At the r²SCAN level, LuAu$_4$ (I4/m) shows a reflectance at a wavelength of 450 nm of 56 %, a reflectance at a wavelength of 550 nm of 61 %, a reflectance at a wavelength of 633 nm of 62 % and a reflectance at a wavelength of 650 nm of 62 %. According to r²SCAN, HfCrGe (P$\bar{6}$2m) has a Hf local moment of -0.27 μB and a Cr local moment of 2.40 μB. According to r²SCAN, kesterite Ag$_2$ZnSiSe$_4$ has a linear pressure coefficient of E$_g$ of 52.9 meV/GPa, a theoretical band-gap deformation potential dE_g/d ln V of -3.05 eV, a theoretical hydrostatic deformation potential of the lowest direct gap (dE/d ln V) of -2.89 eV and a bulk modulus of elasticity of 57.6 GPa. According to r²SCAN, CoAuZn6 (No. 12) has a d$_{NN}$(Co–Zn) of 2.50 Å, a nearest-neighbour spacing d(Zn–Zn) of 2.59 Å and a d$_{NN}$(Au–Zn) of 2.61 Å. At the r²SCAN level, ordered YAlSn$_{0.5}$Si$_{0.5}$ (Amm2) shows a principal EFG component V$_{zz}$ at the Al site of -1.66 ×10²¹ V/m², an aluminum electric field gradient (EFG) asymmetry parameter of 0.56, a magnitude of C$_Q$(Al) of 5.90 MHz, a highest ν$_{NQR}$(Al) of 1.68 MHz, a principal EFG component V$_{zz}$ at the Sn site of -9.68 ×10²¹ V/m² and a tin electric field gradient (EFG) asymmetry parameter of 0.98. According to HSE06, ordered BaBr$_{1.5}$Cl$_{0.5}$ (P$\bar{4}$m2) has a theoretical band gap E$_g$ of 5.89 eV. According to r²SCAN, the 151Eu Mössbauer spectrum of EuPdIn (P-62m) has a Eu isomer shift relative to EuF$_3$ of -6.6 mm/s, a Eu quadrupole interaction eQV_zz of 5.63 mm/s and a principal EFG component V$_{zz}$ at the Eu site of 4.48 ×10²¹ V/m². According to r²SCAN, La$_2$In$_2$Si (Cmcm) has a per-atom electron population of the occupied La(5d) states of 2.1, a lanthanum 5d band centre (filled states only, Fermi level at zero) of -1.71 eV, a per-atom electron population of the occupied La(4f) states of 0.1, a lanthanum 4f band centre (filled states only, Fermi level at zero) of -1.43 eV, a per-atom electron population of the occupied In(5s) states of 1.0 and an indium 5s band centre (filled states only, Fermi level at zero) of -6.17 eV. At the r2SCAN+U+rVV10 level, K3Mn2I8 (R-3m) shows a d$_{NN}$(Mn–I) of 2.64 Å and a d$_{NN}$(K–I) of 3.34 Å. According to r²SCAN, MnNi$_2$Zn (Fm$\bar{3}$m) has a partial DOS of Mn 3d states at E$_F$ per eV and Mn atom of 0.17, a partial DOS of Ni 3d states at E$_F$ per eV and Ni atom of 0.21 and a partial DOS of Zn 3d states at E$_F$ per eV and Zn atom of 0.007. Measurements on ZnIn2Se4 (I-42m) find a band gap of 1.86 eV (film, 10 K, optical absorption). Measurements on ZnIn2Se4 (I-42m) find a band gap of 2.0 eV (film, 295 K, optical absorption). According to HSE06, defect stannite zinc indium selenide (I$\bar{4}$2m) has a theoretical direct band gap of 1.81 eV, a theoretical SOC-corrected band gap of 1.66 eV and a theoretical smallest same-k valence-to-conduction gap with SOC of 1.66 eV. According to r²SCAN, Zr$_2$AlN (P6$_3$/mmc) has an imaginary dielectric function ε$_2$ (interband only) at 0.5 eV of 25, an imaginary dielectric function ε$_2$ (interband only) at 0.75 eV of 18, an imaginary dielectric function ε$_2$ (interband only) at 1 eV of 24, an imaginary dielectric function ε$_2$ (interband only) at 1.25 eV of 27, an imaginary dielectric function ε$_2$ (interband only) at 1.5 eV of 20 and an imaginary dielectric function ε$_2$ (interband only) at 2 eV of 17. According to r²SCAN, Rh6ZnIn5 (Cmmm) has a ⟨V$_{Bader}$⟩(Rh) of 17.7 Å³, a ⟨V$_{Bader}$⟩(Zn) of 11.7 Å³ and a ⟨V$_{Bader}$⟩(In) of 14.6 Å³. According to r2SCAN+rVV10, Ba2ZnBi6 (C2/m) has a per-atom electron population of the occupied Bi(6p) states of 3.6 and a bismuth 6p band centre (filled states only, Fermi level at zero) of -2.41 eV. According to r2SCAN+rVV10, Sr6Au2NS (P21/c) has a DOS at E$_F$ with SOC of 0.66 per eV per atom. According to r²SCAN, YPdSi3 (P2/m) has an imaginary dielectric function ε$_2$ (interband only) at 0.5 eV of 45, an imaginary dielectric function ε$_2$ (interband only) at 0.75 eV of 33, an imaginary dielectric function ε$_2$ (interband only) at 1 eV of 28, an imaginary dielectric function ε$_2$ (interband only) at 1.25 eV of 21, an imaginary dielectric function ε$_2$ (interband only) at 1.5 eV of 18 and an imaginary dielectric function ε$_2$ (interband only) at 2 eV of 18.